First-principles data

r²SCAN+rVV10 predicts that a neutral vacant Mn site (14-fold site) in Mn₄C (space group #221) (40-atom simulation cell, C-rich chemical potentials) has a formation enthalpy of 2.02 eV.
r2SCAN gives a Ta-on-Ti substitution (site 1 of 2) in Ti₂MoC₃ (space group #62) (sublattice concentration 1/16) an energy of substitution of 0.63 eV.
HSEsol predicts that a (100) slab of TaNb₂W₈ (space group #12) (7.8 Å thin film) has a vacuum work function of 3.95 eV.
DD-r²SCANH predicts that CaIn₂SnO₆ (space group #146) has a calculated widest band gap in the vicinity of the Fermi level of 4.242 eV and a calculated energy gap between occupied and unoccupied states of 4.242 eV.
TASK gives substitutional W (site 1 of 2) in Ge-III (sublattice concentration 1/48) a total magnetization of the cell of 2 μB and a largest atomic spin magnetic moment of 1.620 μB.
HSE06 gives TiMo₂Si₅Ge (space group #5) a mean atomic volume of 13.7 Å³ per atom.
PBEsol gives WMoNbC₃ (space group #6) (remark: doubtful: it relaxed to a cell whose proportions differ from the given one's by over 8%) a bulk modulus of 352 GPa.
PET-MAD-S 1.6 (machine-learned potential) gives a (001) slab of Pt₈Sn (space group #139) (5.9 Å thin film) a surface energy σ of 1.85 J/m2.
r2SCAN predicts that a neutral Al vacancy (next to 6 Al, 2 Pt, 4 Rh and 2 Ru) in RuRhPtAl3 (space group Amm2) (24-atom cell) has an average outward displacement of the defect's nearest neighbors of -0.009 angstrom and a largest displacement magnitude among host-lattice atoms of 0.054 angstrom.
r²SCAN+D3(BJ) predicts that Pt2SSe2Te (space group Cm) has an average DOS within approximately ±0.4 eV of the Fermi level of 0.200 states/eV per atom.
HSE06 gives an Ag-on-Si substitution (site 2 of 3) in SiO₂ (space group #12) (sublattice concentration 1/12) (remark: doubtful: it includes the strain energy of another functional's geometry) an energy of substitution of 13.58 eV.
r2SCAN predicts that a (101) slab of CeNiSb₂ (space group #129) (11.8 Å thin film) has an average DOS within approximately ±0.2 eV of the Fermi level of 1.434 states/eV per atom.
r2SCAN gives Y₂Ni₂Sn (space group #127) a mean atomic volume of 19.8 Å³ per atom.
HSE06 gives In₆P₅As (space group #5) a ΔHf of -0.34 eV atom⁻¹.
r2SCAN predicts that an Al-on-Fe substitution in PdFeCl₄ (space group #82) (sublattice concentration 1/4) has a relative change in mean atomic volume of 2.334 %.
PBEsol gives Fe₅Co₂Pd₂Ni (space group #123) an elastic constant C13 of 182.0 GPa, an elastic constant C33 of 276.9 GPa, an elastic constant C44 of 123.3 GPa, a largest atomic spin magnetic moment of 2.807 μB and a Poisson's ratio from the Hill-averaged bulk and shear moduli of 0.317.
HSE06 gives a (110) slab of Ta₃W₂Ru (space group #123) (9.0 Å thin film) an average DOS within approximately ±0.2 eV of the Fermi level of 0.572 states/eV per atom.
rVV10 predicts that a sheet of HfTiPt2Se8 (space group C2) (2 layers) (remark: doubtful: the cells may differ in a second way, such as a distortion that only some of them made, so their differences needn't come from the stated change) has an IP of 5.55 eV.
BEEF-vdW predicts that a (100) slab of UCu₂Ge₂ (space group #139) (6.0 Å thin film) has a magnetization M of 0.62 μB per atom.
PBEsol gives Li4SnSiS6 (space group P1) an average electron effective mass of 0.53 m0.
HISS gives PtPdAgGa (space group #99) an average DOS within approximately ±0.4 eV of the Fermi level of 0.208 states/eV per atom, a Voigt–Reuss–Hill shear modulus of 54.93 GPa, a Young's modulus (Voigt–Reuss–Hill average) of 147.1 GPa, an elastic constant C11 of 236.9 GPa, an elastic constant C12 of 104.4 GPa and an elastic constant C13 of 125.0 GPa.
LDA gives a neutral vacant Se site (site 3 of 4) in TaW₃Se₈ (space group #25) (pure-element reservoirs, 24-atom supercell) (remark: doubtful: it includes the strain energy of another functional's geometry) a formation enthalpy of 3.12 eV.
PBEsol+SOC predicts that MnNi₃Ga₂ (space group #164) has a magnetization M of 0.64 μB per atom.
r2SCAN gives a (110) slab of Ti₂TaFe (space group #123) (10.5 Å thin film) an average DOS within approximately ±0.2 eV of the Fermi level of 0.843 states/eV per atom.
HSEsol predicts that a neutral vacant Cl site in a sheet of AsSeCl (supercell of 36 atoms) has a calculated widest band gap in the vicinity of the Fermi level of 1.225 eV and a largest atomic spin magnetic moment of 0.086 μB.
r2SCAN gives a neutral vacant Pd site (13-fold site) in Hf₃TiPd₂ (space group #99) (supercell of 24 atoms) an average DOS within approximately ±0.4 eV of the Fermi level of 0.757 states/eV per atom.
r²SCAN+D3(BJ) predicts that a neutral Se vacancy (6-fold site) in Sb6Se4Te5 (space group P-1) (30-atom cell) has an average outward displacement of the defect's nearest neighbors of -0.150 angstrom and a largest displacement magnitude among host-lattice atoms of 0.669 angstrom.
HSE06 gives a (112̄0) slab of Hf₃NbC₂Si₂ (space group #156) (4.8 Å thin film) an average DOS within approximately ±0.2 eV of the Fermi level of 0.411 states/eV per atom.
HSE06 predicts that hexagonal perovskite Ba₅Nb₄O₁₅ has a calculated widest band gap in the vicinity of the Fermi level of 4.161 eV and a calculated energy gap between occupied and unoccupied states of 4.161 eV. Experimentally, it has a band gap of 3.91 eV (powder, diffuse reflectance onset).
PBEsol gives MgAg₂SiTe₂S₂ (space group #5) an average electron effective mass of 0.15 m0.
r²SCAN+D3(BJ)-ATM+SOC gives Pt₁₂HfIn₇ (space group #187) (near pair) an average DOS within approximately ±0.4 eV of the Fermi level of 0.253 states/eV per atom.
PBEsol+U+D3 gives a Cd-on-Cu substitution in 2H-CuAlO₂ (sublattice concentration 1/8) a total magnetization of the cell of 0.938 μB and a largest atomic spin magnetic moment of 0.248 μB.